TlCO2H (No. 52)
functional: r2SCAN meta-GGA
calculated minimum direct energy gap: 3.713 eV

4H-AgI (P63mc)
functional: r2SCAN+D3(BJ)
calculated minimum direct energy gap: 1.952 eV
lab value: AgI (wurtzite, P63mc): band gap 2.8 eV (300 K)

Rb2TeO2F4 (I4/m)
functional: r2SCAN+D4
calculated minimum direct energy gap: 4.095 eV

InGaP2 (No. 166), (11-20) slab, thickness t = 8.0 Å
functional: WC
calculated minimum direct energy gap: 0.978 eV
lab value: bulk Ga0.5In0.5P (alloy, F-43m): band gap 1.9 eV (298 K, direct, random alloy (disordered Ga/In))

CdI2 (P-3m1), sheet, 1 layer
functional: rVV10
calculated minimum direct energy gap: 2.470 eV
lab value: CdI2 (P63mc): smallest direct gap 3.8 eV (at an unstated temperature, by optical reflectivity, on a single crystal)

Tl2HfSe3 (P21/m)
functional: HSE06 hybrid DFT
calculated minimum direct energy gap: 1.096 eV
mh* (harmonic average over directions): 0.280 m_0

chalcopyrite InGaAs2
functional: HSEsol
calculated minimum direct energy gap: 0.661 eV
lab value: Ga0.5In0.5As (alloy, F-43m): band gap 0.81 eV

AgOF (C2/m), (010) surface, 7.2 Å film
functional: HSE06 hybrid DFT
remark: doubtful
calculated minimum direct energy gap: 0.762 eV

CaPb2O2Cl2 (No. 12), isolated sheet, 1L
functional: vdW-DF3-opt2
calculated minimum direct energy gap: 3.168 eV

BaZnSe2 (No. 84), (101) slab, thickness t = 12.8 Å
functional: r2SCAN meta-GGA
calculated minimum direct energy gap: 2.530 eV

CsNaMgO2 (No. 15), (001) slab, thickness t = 9.7 Å
functional: GGA-PBEsol
calculated minimum direct energy gap: 1.618 eV

Zn3S2Te (No. 156), (11-20) slab, thickness t = 4.0 Å
functional: HSE06 hybrid DFT
calculated minimum direct energy gap: 3.707 eV

Zr4SnSe10 (No. 12)
functional: BEEF-vdW
calculated minimum direct energy gap: 0.699 eV

Gd2S3-type Y2O3 (Pnma), (001) surface, 12.8 Å film
functional: HSE06 hybrid DFT
calculated minimum direct energy gap: 3.942 eV
lab value: bulk Y2O3 (Ia-3): band gap 5.6 eV (approximate)

Ge4SSe3 (No. 11), isolated sheet, 2-layer
functional: HSE06 hybrid DFT
calculated minimum direct energy gap: 1.712 eV
mh* (harmonic average over directions): 0.412 m_0

zirconium disulphide (ZrS2) (No. 11), (100) slab, thickness t = 19.2 Å
functional: r2SCAN+rVV10
calculated minimum direct energy gap: 1.428 eV